DFT results

spinel Yb$_2$CdS$_4$ by r²SCAN0 → theoretical energy gap 3.1 eV; vs expt.: band gap 2.5 eV (spinel)
Ba3GeS5 (Pnma) by r²SCAN-L → theoretical energy gap 2.3 eV; vs expt.: band gap 3.0 eV (orthorhombic, single crystal)
melilite-type Sr$_2$CdGe$_2$OS$_6$ by MS2 → V/N 24 Å^3/atom
antifluorite dimagnesium plumbide by OFR2 → compression modulus 41 GPa; vs expt.: bulk modulus 38.6 GPa
C16 Zr2Ni (I4/mcm) by vdW-DF-cx → longitudinal acoustic velocity (v$_L$) 4.63 km s⁻¹, S-wave velocity V$_S$ 1.78 km s⁻¹, Debye characteristic temperature 226 K; vs expt.: longitudinal speed of sound 4.3 km/s (tetragonal CuAl2-type, 300 K, ultrasonic sound velocity), transverse speed of sound 1.801 km/s (tetragonal CuAl2-type, 300 K, ultrasonic sound velocity), Debye temperature 228 K (polycrystal, 295 K, from elastic constants, from measured room-temperature speeds of sound)
rock-salt YS (Fm-3m) by B3LYP → isotropic modulus of rigidity 38.8 GPa, polycrystalline Young's modulus E 102 GPa, polycrystalline Poisson's ratio ν 0.317, C$_{11}$ 211 GPa, C$_{12}$ 33.7 GPa, C$_{13}$ 33.7 GPa; vs expt.: shear modulus 48.9 GPa (from the elastic constants, on a single crystal), Young's modulus 125.5 GPa (single crystal, isotropic average of ultrasonic single-crystal elastic constants), Poisson's ratio 0.284 (single crystal, isotropic average of ultrasonic single-crystal elastic constants), C11 250 GPa, C12 20 GPa
AlB2-type manganese diboride by DFT (LDA) → Mn spin magnetic moment m$_s$ 1.86 Bohr magnetons; vs expt.: ordered moment 2.6 μB (for Mn, 77 K)
orthorhombic GdScS$_3$ (Pnma, No. 62) by r²SCAN0 (remark: in its own antiferromagnetic order) → net spin moment 0.0 μ_B/atom
AlB2-type zirconium boride by DFT-r2SCAN → V/N 10 Å^3/atom; vs expt.: volume 10.18 Å³/atom (diffraction)
orthorhombic Ba$_2$GdInTe$_5$ (Cmc2$_1$, No. 36) by vdW-DF3-opt2 → Gd spin magnetic moment m$_s$ 6.90 Bohr magnetons
monoclinic neodymium(III) phosphate (P2$_1$/c, No. 14) by DFT-r2SCAN → unit-cell parameter a 6.412 Å, b-axis length 6.985 Å, c 8.151 Å, unit cell parameter beta 126.19 degrees; vs expt.: b = 6.95 Å (diffraction, on the paper's own axes)
Co2Al5 (P63/mmc) by rVV10 → V/N 14 Å^3/atom; vs expt.: volume 13.67 Å³/atom (diffraction)
rock-salt lithium bromide by PBE0 → ω$_{TO}$(Γ) 146 1/cm; vs expt.: zone-centre TO phonon 170.9 cm⁻¹ (300 K)
rock-salt CsH (Fm-3m) by PBE+D3 → isotropic modulus of rigidity 7.41 GPa, polycrystalline Young's modulus E 17.8 GPa, polycrystalline Poisson's ratio ν 0.201, C$_{11}$ 25.1 GPa, C$_{12}$ 2.3 GPa, C$_{13}$ 2.3 GPa
3C-carborundum by r²SCAN+D3 → isotropic modulus of rigidity 205 GPa, polycrystalline Young's modulus E 475 GPa, polycrystalline Poisson's ratio ν 0.158, C$_{11}$ 418 GPa, C$_{12}$ 138 GPa, C$_{13}$ 138 GPa; vs expt.: shear modulus 168 GPa (β, single crystal, unrelaxed, resolved on {111}<110> slip system, from measured elastic constants), Young's modulus 450 GPa (polycrystal, CVD, average of commercial grades), Poisson's ratio 0.16 (β, cubic, polycrystal, CVD material), C11 390 GPa (cubic), C12 142 GPa (cubic)
cubic sodium chlorate (P2$_1$3, No. 198) by HSE06+D3 → V/N 14 Å^3/atom; vs expt.: volume 14.18 Å³/atom (diffraction)
orthorhombic CuFe$_2$S$_3$ by revTPSS → V/N 18 Å^3/atom; vs expt.: volume 18.68 Å³/atom (diffraction)
orthorhombic MgTe$_2$O$_5$ (Pbcn, No. 60) by B3LYP → electronic part of the relative permittivity (ε$_{el}$) 3.80
AlB2-type TaB2 (P6/mmm) by rVV10 → unit-cell parameter a 3.103 Å, c 3.352 Å; vs expt.: a = 3.078 Å (hexagonal)
half-Heusler ZrCoSb (F$\bar{4}$3m, No. 216) by r²SCAN0 → Debye characteristic temperature 428 K; vs expt.: Debye temperature 376 K (polycrystal, 96% dense, from elastic constants, from pulse-echo sound velocities)
L21 Ru$_2$MnGa by DFT-PBEsol → heat of formation -0.2 eV/atom
triclinic NaYbP$_2$S$_6$ (P$\bar{1}$, No. 2) by BLYP → net spin moment 0.1 μ_B/atom
rhombohedral LiCa$_3$OsO$_6$ (R$\bar{3}$c, No. 167) by r²SCANh → Os spin magnetic moment m$_s$ 1.36 Bohr magnetons; vs expt.: ordered moment 2.2 μB (for Os, neutron powder diffraction)
alpha-bismuth iron oxide by HSE06+D3 → heat of formation -1.5 eV/atom